Fe3Ti2Y in #123; PET-OMat-S (machine-learned potential) (remark: without LO-TO splitting); top zone-centre optical mode 329 1/cm
MgLiRbSe2 in #119; LDA; electron band mass 0.22 mₑ
TlRb2I3 in #71; PET-OMat-S (machine-learned potential); min. optical phonon freq. at Γ (imag. as negative) 14.92 1/cm
Nb2VRh in P4/mmm; OFR2; mean atomic volume 15.5 Å³/atom
AuNaH2 in #166; LDA (remark: doubtful: it relaxed to a cell whose proportions differ from the given one's by over 8%); min. optical phonon freq. at Γ (imag. as negative) 164.4 1/cm
Al5Ni in #12; r²SCAN; electronic density of states near the Fermi level (within about 0.2 eV) 0.371 states/eV per atom; Hill shear modulus 51.71 GPa; polycrystalline Young's modulus (Hill) 134.8 GPa; VRH Poisson's ratio 0.303; longitudinal wave velocity of the polycrystalline aggregate 7.033 km s⁻¹; transverse acoustic velocity v_T in polycrystalline form 3.737 km s⁻¹
zinc-blende AlAs; PBEsol (remark: without LO-TO splitting); top zone-centre optical mode 353 1/cm [expt.: highest zone-centre phonon 363 cm⁻¹ (zinc blende, Raman)]
Tl2SiSe3 in #2, -1.6% (001) biaxial strain; HSE06; min. optical phonon freq. at Γ (imag. as negative) 23.21 1/cm
LiBaAs in P-6m2; PET-MAD-S 1.6 (machine-learned potential); enthalpy of formation -1.15 eV/atom
AlGa2InSb2As2 in #8; SevenNet-0 (machine-learned potential); min. optical phonon freq. at Γ (imag. as negative) 53.39 1/cm
HfSnS2Te2 in P3m1, +3% uniaxial strain along [11-20]; HSE06+D3(BJ); mean atomic volume 25.9 Å³/atom
Ga2Zn3Se6 in #146, +1% [0001] uniaxial strain; LDA; strain energy 0.629 meV/atom; σ_uniaxial (tensile > 0) 1.051 GPa